Computed values

When orthorhombic Mg2SrO3 in Pmmn is calculated with DFT-r2SCAN, the cell volume per atom is 12.7 Å^3/atom.

We ran DFT-HSE06 on orthorhombic LaInO3 in Pnma and found that its cell volume per atom is 14.0 Å^3/atom. Measurements on LaInO3 (Pnma) find a volume of 13.97 Å³/atom (295 K, diffraction).

When orthorhombic LiK2RbGe3Si in P2_12_12_1 is calculated with DFT-r2SCAN, the cell volume per atom is 30.1 Å^3/atom.

When monoclinic Bi2Ba2OSe4 in P2_1/m is calculated with DFT-r2SCAN, the cell volume per atom is 31.6 Å^3/atom.

We ran DFT-r2SCAN on orthorhombic Pt5Sr3Ba in Pbcm and found that its cell volume per atom is 25.7 Å^3/atom.

When orthorhombic V2Fe2CoZnO10 in Pmn2_1 is calculated with r²SCAN+U, the cell volume per atom is 12.8 Å^3/atom.

When hexagonal Ba5Sb3 in P6_3/mcm is calculated with r²SCAN+rVV10, the cell volume per atom is 42.5 Å^3/atom.

We ran r²SCAN+rVV10 on ZrVTe4 in P2/m and found that its cell volume per atom is 28.7 Å^3/atom.

We ran r²SCAN+rVV10 on Sr2TiSiO6 in P212121 and found that its cell volume per atom is 13.4 Å^3/atom.

We ran DFT-r2SCAN on rhombohedral Sr2RbAsI2 in R-3m and found that its cell volume per atom is 39.9 Å^3/atom.

When orthorhombic NiCuO3 in Cmmm is calculated with DFT-r2SCAN, the cell volume per atom is 9.3 Å^3/atom.

We ran r²SCAN+rVV10 on monoclinic Li5AsO in C2/m and found that its cell volume per atom is 12.2 Å^3/atom.

We ran DFT-r2SCAN on orthorhombic GaKH4 in Pnma and found that its cell volume per atom is 14.8 Å^3/atom. In experiments on it, the volume is 15.26 Å³/atom (diffraction).

When monoclinic Cr3AlFe5Ni3O15N in Cm is calculated with DFT-r2SCAN, the cell volume per atom is 10.1 Å^3/atom.

When monoclinic GaTi2Si in P2_1/c is calculated with DFT-r2SCAN, the cell volume per atom is 15.4 Å^3/atom.

We ran DFT-r2SCAN on monoclinic AlMgGeN3 in P2_1 and found that its cell volume per atom is 11.3 Å^3/atom.